{"formula": "Hf2TiCN2", "sg": "Imm2", "xc": "LDA", "average DOS within approximately ±0.2 eV of the Fermi level [states/eV per atom]": 0.316}
{"formula": "tetragonal Cr7Mo", "sg": "No. 139", "xc": "PBEsol+SOC", "computed band gap [eV]": 0.00}
{"formula": "cubic Al2NiLi", "sg": "No. 225", "xc": "r²SCAN", "average DOS within approximately ±0.2 eV of the Fermi level [states/eV per atom]": 0.242, "average Fermi velocity [10⁵ m/s]": 9.527, "Drude ħω_p (rms average over x, y and z) [eV]": 6.931, "directionally averaged resistivity–mean free path product [10⁻¹⁶ Ω m²]": 10.03}
{"formula": "trigonal Cd2Pb4Se5Te", "sg": "No. 164", "case": "biaxially strained by +1.5% in the (0001) plane", "xc": "DSH", "computed band gap [eV]": 0.73}
{"formula": "cubic AlPt3", "case": "under uniaxial strain of -2.25% in the [111] direction, other dimensions fixed", "xc": "GGA-PBEsol", "average DOS within approximately ±0.2 eV of the Fermi level [states/eV per atom]": 0.628, "average Fermi velocity [10⁵ m/s]": 3.942, "strain energy per atom [meV per atom]": 10.45, "stress along the uniaxial loading direction (positive for tension) [GPa]": -10.64}
{"formula": "tetragonal Al2CaTe4", "sg": "No. 97", "xc": "GGA-PBEsol", "volume per atom [Å^3/atom]": 30.3}
{"formula": "Fe3CoSn8", "sg": "P422", "xc": "PBEsol+DMFT", "remark": "not the ground state", "highest long-lived on-site d-electron moment in the paramagnetic (PM) phase [Bohr magnetons]": 1.576, "maximum equal-time d-shell moment [Bohr magnetons]": 2.193, "mass enhancement m*/m": 3.503}
{"formula": "Mg2HgZnS4", "sg": "P3m1", "xc": "r²SCAN", "lowest zone-center optical phonon frequency (negative if imaginary) [1/cm]": 28.56, "relative permittivity ε_r (electronic contribution, averaged over directions)": 5.056, "directionally averaged long-wavelength refractive index": 2.248}
{"formula": "LiThNSe", "sg": "R-3m", "xc": "HSE", "volume per atom [Å^3/atom]": 18.9}
{"formula": "rhombohedral AuLiH2", "sg": "No. 166", "xc": "GGA-PBEsol", "K_0 [GPa]": 43}
{"formula": "La2AlGaO6", "sg": "R-3", "xc": "MACE-MPA-0 (machine-learned potential)", "remark": "doubtful: the cell is unstable against strain in DFT", "K_0 [GPa]": 180}
{"formula": "tetragonal GaCdPt2", "sg": "No. 123", "xc": "PET-OMat-S (machine-learned potential)", "elastic stiffness coefficient c44 [GPa]": 43.26, "Hill-averaged Poisson ratio": 0.390, "longitudinal sound speed in the polycrystalline material [km s⁻¹]": 3.645, "shear sound speed (polycrystalline) [km s⁻¹]": 1.550, "θ_D from the mean sound velocity [K]": 205.4}
{"formula": "monoclinic Au4Sr3Ba5", "sg": "No. 8", "xc": "r²SCAN", "enthalpy of formation [eV per atom]": -0.55}
{"formula": "monoclinic HfCd2O4", "sg": "No. 12", "xc": "SevenNet-l3i5+D3(BJ) (machine-learned potential)", "remark": "without LO-TO splitting", "highest phonon wavenumber at q = 0 (without LO–TO splitting) [1/cm]": 663}
{"formula": "tetragonal palladium silicide (Pd2Si)", "sg": "No. 129", "lab value": "Pd2Si (P-62m): formation enthalpy -240 kJ/mol (298 K)", "xc": "HSE", "remark": "doubtful: it includes the strain energy of another functional's geometry", "enthalpy of formation [eV per atom]": -0.80}
{"formula": "K2NiF4-type ZrBa2O4", "case": "at 3 GPa", "xc": "GGA-PBEsol", "remark": "without LO-TO splitting", "highest phonon wavenumber at q = 0 (without LO–TO splitting) [1/cm]": 546}
{"formula": "tetragonal Rh2Mo3W3", "sg": "No. 115", "xc": "LDA", "remark": "doubtful", "average DOS within approximately ±0.2 eV of the Fermi level [states/eV per atom]": 1.037}
{"formula": "rhombohedral GaHf2C", "sg": "No. 166", "case": "under uniaxial strain of +1.5% in the [11-20] direction", "xc": "LDA", "average DOS within approximately ±0.2 eV of the Fermi level [states/eV per atom]": 0.295, "average Fermi velocity [10⁵ m/s]": 6.125}
{"formula": "β-strontium bromide", "lab value": "SrBr2 (P4/n): volume 32.22 Å³/atom (diffraction)", "xc": "GGA-PBEsol", "volume per atom [Å^3/atom]": 32.6}
{"formula": "CsScBiH", "sg": "P3m1", "xc": "PET-MAD-S 1.6 (machine-learned potential)", "volume per atom [Å^3/atom]": 34.4}
{"formula": "monoclinic HfMg2O4", "sg": "No. 12", "case": "biaxially strained by -1.5% in the (100) plane", "xc": "r²SCAN+D3(BJ)", "relative permittivity ε_r (electronic contribution, averaged over directions)": 3.201, "directionally averaged long-wavelength refractive index": 1.789}
{"formula": "Rb2TaNbS6", "sg": "Imm2", "xc": "GGA-PBEsol", "relative permittivity ε_r (electronic contribution, averaged over directions)": 6.661, "directionally averaged long-wavelength refractive index": 2.581}
{"formula": "orthorhombic disilicon dinitride oxide (Si2N2O)", "sg": "No. 36", "case": "biaxially strained by -4.5% in the (010) plane", "xc": "r²SCAN", "remark": "without LO-TO splitting", "highest phonon wavenumber at q = 0 (without LO–TO splitting) [1/cm]": 1128}
{"formula": "orthorhombic PdY", "sg": "No. 63", "lab value": "PdY (phase not stated): formation enthalpy -190 kJ/mol, or -0.984 eV/atom (298 K, high temperature calorimetry)", "xc": "MS-PBEl", "enthalpy of formation [eV per atom]": -0.94}
{"formula": "orthorhombic CdZnLa2Cs2Te6", "sg": "No. 38", "xc": "r²SCAN", "cell parameter a [Å]": 12.27, "length of lattice vector b [Å]": 4.640, "unit cell dimension c [Å]": 17.03, "D_calc [g/cm3]": 5.094, "mean nearest-neighbour (NN) spacing [Å]": 3.026}
{"formula": "B2 FeCo", "case": "biaxially strained by -2% in the (111) plane", "lab value": "unstrained FeCo (Pm-3m): volume 11.66 Å³/atom (diffraction)", "xc": "EAM (force field)", "volume per atom [Å^3/atom]": 11.1}
{"formula": "Zn2Hg2SeTe3", "sg": "P3m1", "case": "-2.4% biaxial strain in the (10-10) plane", "xc": "PET-MAD-S 1.6 (machine-learned potential)", "strain energy per atom [meV per atom]": 8.365, "half-trace of the in-plane stress tensor (compression negative) [GPa]": -1.875}
{"formula": "Li4Ba2Ca2Sb3As", "sg": "Cm", "xc": "MACE-MPA-0 (machine-learned potential)", "shear sound speed (polycrystalline) [km s⁻¹]": 2.458, "θ_D from the mean sound velocity [K]": 270.1}
{"formula": "orthorhombic SrBaSb2O4Cl2", "sg": "No. 38", "xc": "HISS+SOC", "remark": "without LO-TO splitting", "highest phonon wavenumber at q = 0 (without LO–TO splitting) [1/cm]": 646}
{"formula": "trigonal Zn2Cd3MgS6", "sg": "No. 156", "xc": "GGA-PBEsol", "K_0 [GPa]": 64}
{"formula": "cubic SnCuAuZr", "sg": "No. 216", "xc": "HSE", "volume per atom [Å^3/atom]": 18.4}
{"formula": "rhombohedral Ga5In3P2As6", "sg": "No. 160", "case": "biaxially strained by +0.8% in the (0001) plane", "xc": "CAM-B3LYP", "computed band gap [eV]": 2.88}